Computed values

GaS in R-3m, -1.5% [0001] uniaxial strain by PET-OMat-S+D3(BJ) (machine-learned potential) -> mean κ_lat (T = 300 K) 18.86 W/mK, lattice thermal conductivity perpendicular to the c axis at 300 K 26.33 W/mK, phonon thermal conductivity along the c-axis at 300 K 3.910 W/mK, isotopically pure lattice thermal conductivity κ_pure at 300 K, averaged over x, y and z 19.70 W/mK; vs measured: unstrained GaS (P63/mmc): thermal conductivity = 10 W/(m K) (single crystal, in the basal plane, 295 K, steady-state heat flow)
hexagonal InGaO3 in P63/mmc, -1.5% uniaxial strain along [11-20] by r2SCAN+D4 (remark: without LO-TO splitting) -> highest Γ-point phonon frequency 681 cm-1
ordered BeS₀.₅Se₀.₅ in I-42d, +1.6% [100] uniaxial strain by DFT (PBEsol) -> volume 15.6 Å³/atom
Ti3Co2Ir3 in P-62m by DFT (PBEsol) -> frequency of the lowest Γ-point optical mode (negative values denote imaginary frequencies) 86.56 cm-1
CoIr₃Ge₄ in Pm by DFT (PBEsol) -> K0 182 GPa
Li₃POSe₃ in Cm by MACE-MPA-0 (machine-learned potential) -> formation energy -1.15 eV per atom
In2Ga2STe3 in P3m1, +3% biaxial strain in the (0001) plane by DFT-LDA -> volume 30.5 Å³/atom
Sc2MoGa5 in I4mm by r2SCAN+rVV10 -> DOS within ~0.2 eV of EF 0.398 states/eV per atom